First-principles data

According to PBEsol, Nb2 P3 Ta1 [Imm2] (applied [010]–[100] shear of +1.5%) has a calculated band gap of 0.00 eV.

At the HSEsol level, Bi1 Cu1 F1 N1 [P3m1] shows a calculated band gap of 1.05 eV.

At the PBE level, Br2 Cl3 Rb5 [Immm] ((001) in-plane biaxial strain of +1%) shows a calculated band gap of 4.55 eV.

According to LDA, Ge1 Si2 Sn1 [Cm] (-1.2% strain applied along the [100] axis) has a calculated band gap of 0.00 eV.

According to r2SCANh, As2 Ga3 Sb1 [P3m1] has a calculated band gap of 0.46 eV.

At the HSE06 level, Bi1 Sb1 Se2 Te1 [R3m] shows a calculated band gap of 0.69 eV. In experiments on Bi1 Sb1 Se2 Te1 (tetradymite solid solution, R-3m), the band gap is 0.3 eV (77 K, scanning tunneling spectroscopy).

At the GW (G0W0 from PBE) level, KNbO3 [Pm-3m] shows a calculated band gap of 2.50 eV.

According to r²SCAN, FeSe [Cmme] (at 1 GPa) has a calculated band gap of 0.00 eV.

According to rev-vdW-DF2, Cd1 O2 Sn1 [P4mm] (keeping the SnZnO₂ lattice) has a calculated band gap of 0.47 eV.

According to PBE, C4 Ta2 Ti1 V1 [C2/m] (+2% strain applied along the [010] axis) has a calculated band gap of 0.00 eV.

At the PBE level, Sc2GaAlN4 [Imm2] (+0.5% uniaxial strain along [010]) shows a calculated band gap of 0.77 eV.

At the LDA+U level, Mg1 O2 Zn1 [P4/mmm] ((001) in-plane biaxial strain of +1.5%) shows a calculated band gap of 2.05 eV. Measurements on Mg0.5Zn0.5O (alloy) find a band gap of 4.5 eV (film, metastable solid solution).

At the SCAN level, Al1 As2 Ga1 [P3m1] shows a calculated band gap of 1.07 eV.

At the PBEsol level, Al3 In1 O6 [R3] (ordered R3 structure with 50% unlike-atom pairs) shows a calculated band gap of 3.68 eV.

According to GLLB-SC, rock-salt BaTe has a calculated band gap of 3.31 eV.

According to HSEsol, vacancy-ordered double perovskite Rb₂HfCl₆ [Fm3̄m] has a calculated band gap of 5.41 eV.

At the mBJ level, Ag1 Cr1 Se2 [R3m] (alternating spin-up and spin-down (0001) planes) shows a calculated band gap of 1.18 eV. In experiments on Ag1 Cr1 Se2 (ordered layered phase, R3m), the band gap is 0.5 eV (single crystal, optical conductivity from reflectivity).

At the LDA level, Ba1 O6 Sn1 Sr1 Ti1 [F4̄3m] (-4.5% equibiaxial strain in (001), other strain components zero) shows a calculated band gap of 3.52 eV.

At the HSE06@PBE level, B6 N5 P1 [P6̄m2] shows a calculated band gap of 0.68 eV.

At the revPBE level, Nb1 Pd1 Y1 Zn1 [Pm] (keeping the YNbNiZn lattice) shows a calculated band gap of 0.00 eV.

According to HSE06@PBE, orthorhombic GeS [Pnma] has a calculated band gap of 1.74 eV. In the lab, it shows a band gap of 1.69 eV (orthorhombic layered alpha-GeS, 0 K, optical absorption).

According to PBE+D3(BJ), F2 Ge1 [Pnma] has a calculated band gap of 4.15 eV.

At the GW (G0W0 from PBE) level, t-HfO₂ ((110) in-plane biaxial strain of +2%) shows a calculated band gap of 6.28 eV. Experiment gives unstrained HfO2 (monoclinic, P21/c) a band gap of 5.7 eV.

According to HSE06@PBE, CdZnSSe [P3m1] (+1% biaxial strain in the (0001) plane) has a calculated band gap of 1.99 eV. As measured, Cd0.5Zn0.5S0.5Se0.5 (wurtzite, P63mc) has a band gap of 2.45 eV (film, 300 K, optical transmission).